Simulation summary

## Ca6Zr7Tc(BO3)14 (space group #148)
r2SCAN results
density: 3.76 g/cc
decomposition energy ΔEd (compound minus competing phases): 47 meV per atom
cohesive energy (E_coh): 6.84 eV atom⁻¹

## Ti2Ga3N (space group #164), (0001) face
r²SCAN+rVV10 results
surface formation energy: 1.12 J m⁻²

## Zr8OsW15O64 (space group #146)
HSE06 results
theoretical bandgap energy: 2.41 eV

## IrSiAsP (space group #14)
r2SCAN results
E_form: -0.43 eV atom⁻¹

## Cs4BaCl6 (space group #167)
r2SCAN results
density: 3.30 g/cc
decomposition energy ΔEd (compound minus competing phases): 23 meV per atom
cohesive energy (E_coh): 3.56 eV atom⁻¹

## chalcopyrite CuAlS2
a fit to the RPA's screening (on r²SCAN's bands) results
reciprocal screening length: 1.29 Å⁻¹

## NaPaO3 (space group #148)
r2SCAN results
mean atomic volume: 15.7 A^3/atom

## La2CuNbO6 (space group #14), (010) face
r2SCAN results
ionization energy: 4.61 eV

## Cu6Al19Se32 (space group #81)
r2SCAN results
remark: the magnetic order is undecided
maximum local magnetic moment: 0.10 μ_B
μ_0M_s: 0.01 T
magnitude of the spin polarization at the Fermi level: 70 %

## BaCa4Cu2N4 (space group #130)
HSE06 results
theoretical min. direct gap: 1.26 eV
theoretical electronic band gap Eg with SOC included: 1.20 eV
density: 3.78 g/cc
decomposition energy ΔEd (compound minus competing phases): -15 meV per atom

## Zn8I2O15 (space group P-31m)
r2SCAN results
mean atomic volume: 10.6 A^3/atom

## SrSi4O9 (space group P21)
r2SCAN results
mean atomic volume: 14.0 A^3/atom

## CuAl2Se4 (space group #121)
r2SCAN results
E_form: -0.75 eV atom⁻¹

## Hf2Te11 (space group #38)
r²SCAN+D4 results
density: 6.35 g/cc
decomposition energy ΔEd (compound minus competing phases): 23 meV per atom
total DOS at the Fermi energy: 0.07 per eV per atom

## Na3BiO4 (space group #13)
r2SCAN results
total magnetic moment per atom: 0.00 Bohr magnetons per atom

## In4As3S (space group #121)
r²SCAN+rVV10 results
ΔE for the lowest-energy site swap of two unlike atoms: 0.66 eV

## SrLa2Sb5Se4S8 (space group P1)
r2SCAN results
shear elastic modulus: 15 GPa
Young's modulus: 39 GPa

## K3TlSe2 (space group #122)
HSE06 results
theoretical min. direct gap: 2.47 eV
density: 3.52 g/cc
decomposition energy ΔEd (compound minus competing phases): 34 meV per atom

## Zn2SF2 (space group P42/nmc)
r²SCAN+rVV10 results
theoretical bandgap energy: 2.56 eV

## Na3Ba4AgTe3SeF4 (space group Cm)
HSE06 results
theoretical bandgap energy: 3.07 eV

## CsDyTe4 (space group #125)
HSE06 results
remark: 4f levels left out
theoretical bandgap energy: 0.68 eV

## CaBi2S4 (space group #166)
r²SCAN+rVV10 results
E_form: -1.00 eV atom⁻¹

## CsNbSe2 (space group P63/mmc)
r2SCAN results
r2SCAN-calculated ε_inf: 12.28

## MgRh2Ge2 (space group #164), (10-11) face
r2SCAN results
workfunction: 4.20 eV

## CoPd (space group #166), (0001) face
r2SCAN results
workfunction: 4.86 eV

## Ta3S2 (space group Aem2)
r2SCAN results
total magnetic moment per atom: 0.00 Bohr magnetons per atom

## ZnCl2 (space group #164)
HSE06+D3 results
total magnetic moment per atom: 0.00 Bohr magnetons per atom

## Be11NiSe12 (space group #43)
r²SCANh results
density: 4.81 g/cc
decomposition energy ΔEd (compound minus competing phases): 514 meV per atom

## Co4B6O13 (space group #217)
r²SCAN+U results
mean atomic volume: 9.1 A^3/atom
experimental value: volume = 9.11 Å³/atom (diffraction)

## Mg2Hf5B8 (space group P-3m1)
r2SCAN results
E_form: -0.84 eV atom⁻¹

## CsBa3HfTa2O9(BO3) (space group #100)
HSE06 results
theoretical bandgap energy: 3.05 eV

## L12 ZrIr3
r2SCAN results
rms Fermi velocity: 6.04 10⁵ m/s
Drude plasma frequency for E ∥ a: 6.13 eV
plasma frequency for light polarized along b: 6.13 eV
Drude plasma frequency for E ∥ c: 6.13 eV